Computed values

r2SCAN meta-GGA run on tetragonal LiCdPS4 (space group I-4, No. 82) finished: largest coupling of a longitudinal thickness vibration = 0.6 %, largest longitudinal piezoelectric strain coefficient = 5.3 pC/N, largest longitudinal piezoelectric stress coefficient = 0.14 C/m², largest transverse coefficient e31,f of a clamped film = 0.29 C/m², largest longitudinal piezoelectric voltage coefficient = 74.6 mV m/N, largest harvesting figure e31,f²/ε = 1.2 GPa
r²SCAN+rVV10 run on orthorhombic AgZnGaTe3 (space group C2221, No. 20) finished: energy of formation = -0.37 eV per atom
HSE06 hybrid DFT run on rhombohedral Cs2Cd(SeO3)2 (space group R-3m, No. 166) finished: volume = 19.1 Å³ per atom [expt.: volume 18.52 Å³/atom (298 K, diffraction)]
HSE06 hybrid DFT run on tetragonal Sr2MgMoO6 (space group I4/m, No. 87) finished: calculated least direct gap = 3.67 eV, density = 5.31 g/cm³, energy above competing phases = -18 meV/atom [expt.: band gap 2.7 eV (powder, diffuse reflectance)]
DFT (PBEsol) run on Ir3Pd3Pt4H2 (space group P-4m2) finished: calculated band gap = 0.00 eV
r²SCAN+rVV10 run on tetragonal Rb2TiPdAs2 (space group P-4m2, No. 115) finished: net moment = 0.00 μB per atom
HSE06 hybrid DFT run on tetragonal Li2HgSnSe4 (space group I-4, No. 82) finished: energy of formation = -0.80 eV per atom
r²SCAN+rVV10 run on KTe (space group Cmcm) finished: energy of formation = -0.98 eV per atom
r²SCAN+rVV10 run on monoclinic PdRuAs2Se2 (space group P21/c, No. 14) finished: volume = 17.9 Å³ per atom
r2SCAN meta-GGA run on α-NaAsF6 finished: static permittivity = 3.5
DFT (PBEsol) run on tetragonal LiMgIn2 (space group I4/mmm, No. 139) finished: energy of formation = -0.22 eV per atom
PBEsol with the coupling to phonons run on hexagonal BaAgAu (space group P-6m2, No. 187) finished: Sommerfeld coefficient γ = 2.68 mJ/(mol K²)